DFT (r2SCAN) predicts that GaAlN2 [P3m1] has a volume of 10.9 Å³ per atom. AM05 predicts that TiTaRu2 [P4/mmm] (under biaxial strain of -1% in the (110) plane) has a volume of 14.6 Å³ per atom. DFT (r2SCAN) predicts that Ti8C5 [R-3m] (under biaxial strain of +1.5% in the (0001) plane) has a volume of 12.7 Å³ per atom. LAK predicts that Pb2SnTiO6 [R3m] has a volume of 13.3 Å³ per atom. DFT (PBE) gives CoCdIn4 [I4/mcm] a volume of 22.0 Å³ per atom. In the lab, Cu2O (Pn-3m) shows a volume of 12.96 Å³/atom (diffraction). DFT (PBE) predicts that cuprite (dicopper oxide) has a volume of 13.6 Å³ per atom. DFT (PBEsol) gives HfZr3O8 [P-4m2] (under biaxial strain of +0.5% in the (001) plane) a volume of 11.1 Å³ per atom. DFT (LDA) gives BeGeN2 [P-6m2] a volume of 10.3 Å³ per atom. DFT (PBE) predicts that Ni4Si3Ge [Pm] has a volume of 12.6 Å³ per atom. DFT (r2SCAN) gives MgZn3Te4 [Amm2] (under biaxial strain of -0.75% in the (001) plane) a volume of 29.6 Å³ per atom. Experiment gives Lu2O3 (I213) a volume of 13.94 Å³/atom (diffraction). DFT (r2SCAN) gives Lu2O3 [P-4m2] a volume of 14.6 Å³ per atom. DFT (PBE) predicts that Sn2GeSiO8 [Cmmm] (under biaxial strain of +3% in the (001) plane) has a volume of 11.1 Å³ per atom. DFT (PBE) predicts that Pb4S3Te [Cc] (P1-ordered, unlike-pair fraction 42%) has a volume of 29.0 Å³ per atom. DFT (LDA) predicts that Li2TaNbO6 [R3] (R3-ordered, unlike-pair fraction 50%) has a volume of 11.3 Å³ per atom. DFT (PBE) gives Na2Au4CdS4 [Ibam] a volume of 23.2 Å³ per atom. PET-MAD-S 1.6 (machine-learned potential) predicts that HgCdSeTe [Pmm2] (under biaxial strain of -4.5% in the (010) plane) has a volume of 30.8 Å³ per atom. Experiment gives PbF2 (Fm-3m) a volume of 17.46 Å³/atom (diffraction). vdW-DF-C09 gives PbF2 [Fm-3m] a volume of 16.9 Å³ per atom. PET-MAD-S 1.6 (machine-learned potential) gives Mg2MoN2F [P-6m2] a volume of 11.2 Å³ per atom. DFT (r2SCAN) predicts that In3V3N8 [P-6] has a volume of 14.9 Å³ per atom. PET-MAD-S 1.6 (machine-learned potential) gives PbCdS2 [R-3m] a volume of 23.3 Å³ per atom. Experimentally, unstrained GaN (P63mc) has a volume of 11.52 Å³/atom (diffraction). DFT (PBEsol) predicts that zinc-blende GaN [F-43m] (+3% biaxial strain in the (110) plane) has a volume of 11.9 Å³ per atom. DFT (PBE) gives GaScBN3 [P3m1] a volume of 10.7 Å³ per atom. DFT (PBE) predicts that Ta2Se5 [Cmmm] has a volume of 28.8 Å³ per atom. DFT (PBEsol) gives LiCaSn [P6_3/mmc] a volume of 25.8 Å³ per atom.